Calculated properties

LAK predicts that NaLaZr2O6 (space group I-42m) has a theoretical lowest direct bandgap of 4.391 eV.

GW (G0W0@LDA) gives wurtzite BeS a theoretical lowest direct bandgap of 6.760 eV.

LAK gives GaN a theoretical lowest direct bandgap of 2.500 eV. In the lab, it shows a band gap of 3.44 eV (wurtzite, 300 K).

HSE06@PBE gives HfO₄Sn (space group R3̄m) (10 GPa) a theoretical lowest direct bandgap of 4.677 eV.

HSE06@PBE predicts that Cd2Zn2S3Se (space group P3m1) (+3.6% uniaxial strain along [1-100], other dimensions held) has a theoretical lowest direct bandgap of 1.539 eV.

HSE06@PBE predicts that monoclinic HfO₂ (uniaxial [100] strain of -3%) has a theoretical lowest direct bandgap of 5.961 eV. Experimentally, unstrained HfO2 (monoclinic, P21/c) has a smallest direct gap of 5.61 eV (powder, 300 K, diffuse reflectance).

revPBE gives ordered GaP₀.₆₂₅As₀.₃₇₅ (space group Pm) (under biaxial strain of +0.5% in the (100) plane) a theoretical lowest direct bandgap of 0.769 eV.

PBE+U predicts that Al₄MgO₈Zn (space group F4̄3m) has a theoretical lowest direct bandgap of 4.465 eV.

r2SCAN gives Al₇As₂P₄Sb (space group Cm) a theoretical lowest direct bandgap of 1.014 eV.

HSE06@PBE gives wolframite InNbO₄ ([001], [010] shear strain component = +3.6%) a theoretical lowest direct bandgap of 5.162 eV.

r²SCAN0 gives ordered Mg₀.₅Cd₀.₅Se (space group R3m) a theoretical lowest direct bandgap of 3.449 eV.

HSE06 predicts that MgCdS2 (space group P3m1) has a theoretical lowest direct bandgap of 3.223 eV.

GW (G0W0@PBE) gives cubic O₃SrTi (space group Pm3̄m) (+1.5% strain along [001], no Poisson relaxation) a theoretical lowest direct bandgap of 3.502 eV. Measurements on unstrained O3SrTi (Pm-3m) find a smallest direct gap of 3.74 eV (photoelectrolysis quantum efficiency).

HSE06 gives BaO₆SnTi₂ (space group Fm3̄m) a theoretical lowest direct bandgap of 2.981 eV.

PBE+D3(BJ) predicts that Sb₂Se₃ (space group Pnma) (under biaxial strain of +1.5% in the (100) plane) has a theoretical lowest direct bandgap of 0.836 eV. In experiments on unstrained Sb2Se3 (Pnma), the smallest direct gap is 1.22 eV.

r2SCAN predicts that AlN₂Y (space group P3m1) has a theoretical lowest direct bandgap of 2.937 eV.

GW (G0W0@PBEsol) predicts that ordered MgSe₀.₇₅Te₀.₂₅ (space group P3m1) (uniaxial [11̄00] strain of -0.8%) has a theoretical lowest direct bandgap of 2.861 eV.

r²SCAN+rVV10 gives F₈GePb₂Sn (space group P4mm) a theoretical lowest direct bandgap of 3.870 eV.

PBEsol gives Mg3PSb (space group P3m1) a theoretical lowest direct bandgap of 0.711 eV.

PW91 predicts that ordered Sc₀.₆₂₅In₀.₃₇₅N (space group Pmm2) has a theoretical lowest direct bandgap of 1.015 eV.

PBEsol0 gives In₆Te₇ (space group P2₁/m) (remark: doubtful: the step to a band edge, which was taken from another method's bands, may not hold here) a theoretical lowest direct bandgap of 0.870 eV.

GW (G0W0@PBE) gives ordered AlAs₀.₅Sb₀.₅ (space group Pmn2₁) (-4.5% strain along [010], no Poisson relaxation) a theoretical lowest direct bandgap of 1.308 eV.

PBE0@PBE gives Ge₂SeSn₂Te₃ (space group Pm) (under biaxial strain of +1% in the (001) plane) a theoretical lowest direct bandgap of 1.541 eV.

GW (G0W0@PBEsol) predicts that cubic HfO₃Sr (uniaxial [110] strain of +1.6%) has a theoretical lowest direct bandgap of 5.705 eV. As measured, HfO3Sr (Pnma) has a band gap of 6.1 eV (film, spectroscopic ellipsometry).